Task: estimate the LAK result for TaNbCN (P63mc) ((0001)-plane biaxial strain: +1.6%).
Answer: electronic DOS in a window of about ±0.2 eV centered on the Fermi energy 0.272 states/eV per atom

Task: estimate the RPBE result for Al2NP (P3m1) (-1.2% biaxial strain in the (0001) plane).
Answer: strain energy per atom 3.333 meV atom⁻¹ and average in-plane normal stress (+ tensile, − compressive) -2.798 GPa

Task: estimate the DFT-LDA result for Hf2Nb2CrN5 (I4/mmm).
Answer: magnetic moment per atom 0.20 Bohr magnetons per atom

Task: estimate the DFT-LDA result for TiCd2 (P63/mmc).
Answer: theoretical electronic band gap 0.00 eV

Task: estimate the SevenNet-0 (machine-learned potential) result for TiW3C2 (P63/mmc).
Answer: elastic constant C44 21.87 GPa

Task: estimate the SevenNet-0 (machine-learned potential) result for CdTiO2S (P4/mmm).
Answer: frequency of the lowest Γ-point optical mode (negative values denote imaginary frequencies) -221.3 1/cm

Task: estimate the HSE06@PBE result for Li2TaNbO6 (I4mm) (+1.5% biaxial strain in the (001) plane).
Answer: theoretical minimum direct energy gap 3.800 eV

Task: estimate the DFT (PBEsol) result for SrCaCo2O5 (Pmmm) ((001)-plane biaxial strain: -0.8%).
Answer: magnetic moment per atom 0.56 Bohr magnetons per atom

Task: estimate the DFT (PBEsol) result for SrZrPt2Bi2 (R3m).
Answer: electronic DOS in a window of about ±0.2 eV centered on the Fermi energy 0.145 states/eV per atom

Q: What does rVV10 give for InGaNSb (Cm)?
A: The average volume per atom is 21.6 Å³ per atom.

Task: estimate the DFT (PBEsol) result for PbSi4Ge5 (R3m).
Answer: electronic DOS in a window of about ±0.2 eV centered on the Fermi energy 0.130 states/eV per atom

Task: estimate the GW (G0W0@PBE) result for NaYGe2O6 (P4/mmm).
Answer: theoretical minimum direct energy gap 3.920 eV

Q: What does WC give for TiNiCu2Al8 (P422) ((110)-plane biaxial strain: +2.4%)?
A: The electronic DOS in a window of about ±0.4 eV centered on the Fermi energy is 0.453 states/eV per atom.

Q: What does PBE+D3(BJ) give for CsAs4F13 (I-4)?
A: The average volume per atom is 17.1 Å³ per atom.
Measurements on it find a volume of 17.10 Å³/atom (200 K, diffraction).

Q: What does AM05 give for AuCu3 (P-6m2)?
A: The formation energy is 0.07 eV atom⁻¹.
As measured, AuCu3 (L12, Pm-3m) has a formation enthalpy of -26.8 kJ/mol.

Task: estimate the DFT-LDA result for In3Cu5O4 (Pm) (remark: doubtful: the gap is so narrow that the bands may be crossed or inverted).
Answer: theoretical minimum direct energy gap 0.255 eV

Task: estimate the DFT (PBE) result for BaTiO3 (Pm) (+1.5% biaxial strain in the (001) plane).
Answer: strain energy per atom 2.437 meV atom⁻¹ and average in-plane normal stress (+ tensile, − compressive) 1.317 GPa

Task: estimate the r2SCAN+rVV10+SOC result for TaNbN2 (P-6).
Answer: formation energy -1.41 eV atom⁻¹

Q: What does DFT (PBEsol) give for MgCdZn2O4 (P3m1) (uniaxially strained by -2% along [1-100])?
A: The a-axis lattice constant is 3.270 Å, the unit-cell parameter c is 21.79 Å, the ρ is 5.377 g/cc, the average distance from each atom to its closest neighbor is 1.988 Å, the minimum distance from Mg to its nearest neighbors is 1.956 Å and the maximum first-shell bond length around magnesium is 1.991 Å.

Q: What does SevenNet-0 (machine-learned potential) give for GeSi3 (Imm2)?
A: The average volume per atom is 21.3 Å³ per atom.

Task: estimate the AM05 result for PbZnS2 (R-3m).
Answer: formation energy -0.50 eV atom⁻¹

Task: estimate the DFT (PBEsol) result for PdNi (P-6m2) ((10-10)-plane biaxial strain: +2.25%).
Answer: unit-cell parameter c 4.268 Å, ρ 10.48 g/cc, average distance from each atom to its closest neighbor 2.625 Å, minimum distance from Pd to its nearest neighbors 2.625 Å, maximum first-shell bond length around palladium 2.720 Å and lattice strain Δd/d0 of the (10-10) planes -2.245 %

Q: What does DFT (PBEsol) give for PdNi3Si4 (Pm)?
A: The mean bond length between the Pd site and its 6 nearest neighbours is 2.449 Å.

Q: What does DFT (PBEsol) give for AuSi2N3 (Cmc21) (-1.2% biaxial strain in the (100) plane) (remark: doubtful)?
A: The harmonic average of the effective mass of holes over crystal directions is 1.869 mₑ.

Task: estimate the DFT (PBE) result for AgCoO2 (R-3m) (+4.5% shear strain between [0001] and [11-20]) (remark: without LO-TO splitting).
Answer: highest phonon wavenumber at q = 0 (without LO–TO splitting) 610 1/cm

Q: What does DFT-LDA give for Cd3ZnS4 (P3m1) (+2.4% biaxial strain in the (0001) plane, other dimensions held)?
A: The harmonic average of the effective mass of holes over crystal directions is 0.314 mₑ, the strain energy per atom is 10.99 meV atom⁻¹ and the average in-plane normal stress (+ tensile, − compressive) is 3.351 GPa.

Q: What does B3LYP give for MgS (P63mc) (+2% biaxial strain in the (0001) plane, other dimensions held)?
A: The theoretical minimum direct energy gap is 4.715 eV.

Task: estimate the GLLB-SC result for B2CS (R3m).
Answer: me* 0.38 mₑ

Q: What does DFT (PBEsol) give for TiVO4 (P-421m)?
A: The average volume per atom is 10.1 Å³ per atom.

Task: estimate the LAK result for Ge5Si3 (R3m) (uniaxially strained by +0.75% along [0001]).
Answer: theoretical minimum direct energy gap 1.178 eV

Q: What does DFT (PBE) give for BaSrHfNbO6 (F-43m) (remark: doubtful: it includes the strain energy of another functional's geometry)?
A: The formation energy is -3.08 eV atom⁻¹.

Task: estimate the HSEsol result for BaFe2TiO6 (R3) (uniaxially strained by +1% along [0001]).
Answer: theoretical minimum direct energy gap 3.012 eV and maximum spin magnetic moment on a single atom 4.112 μB